Computed values

| Compound | Space group | System | Theory | Volume in RPBE [Å³ per atom] | Formation energy in RPBE [eV per atom] | expt. |
|---|---|---|---|---|---|---|
| sodium lutetium sulfide (NaLuS2) | No. 166 | compare: mixture | RPBE | 22.97 | -1.769 | volume 21.69 Å³/atom (300 K, diffraction) |